{"compound": "TiS", "space_group": "P-6m2", "system": "under uniaxial strain of -1% in the [0001] direction", "method": "PBEsol", "remark": "without LO-TO splitting", "highest Γ-point phonon frequency [1/cm]": 393}
{"compound": "TaN", "space_group": "F-43m", "system": "on the lattice of HfN", "method": "optB88-vdW", "remark": "without LO-TO splitting", "highest Γ-point phonon frequency [1/cm]": 281}
{"compound": "Ru3RhN", "space_group": "Pm-3m", "method": "PBE", "remark": "without LO-TO splitting", "highest Γ-point phonon frequency [1/cm]": 361}
{"compound": "ordered Si0.5Ge0.5", "space_group": "Pmna", "method": "PW91", "remark": "without LO-TO splitting", "highest Γ-point phonon frequency [1/cm]": 476, "experiment": "Si0.5Ge0.5 (diamond-type random alloy, Fd-3m): highest zone-centre phonon 490 cm⁻¹ (film, 300 K, Raman scattering)"}
{"compound": "MoPt", "space_group": "P4/mmm", "method": "EAM (force field)", "remark": "without LO-TO splitting", "highest Γ-point phonon frequency [1/cm]": 175}
{"compound": "TiO2", "space_group": "I41/amd", "system": "on the lattice of HfO2", "method": "PBEsol", "remark": "without LO-TO splitting", "highest Γ-point phonon frequency [1/cm]": 474, "experiment": "unstrained TiO2 (rutile, P42/mnm): highest zone-centre phonon 826 cm⁻¹ (B2g, highest Raman-active mode)"}
{"compound": "ordered AlIn0.5Ga0.5O3", "space_group": "R3", "method": "MACE-MPA-0+D3(BJ) (machine-learned potential)", "remark": "without LO-TO splitting", "highest Γ-point phonon frequency [1/cm]": 686}
{"compound": "Zn4P2S", "space_group": "P4/mmm", "method": "MACE-MPA-0 (machine-learned potential)", "remark": "without LO-TO splitting", "highest Γ-point phonon frequency [1/cm]": 253}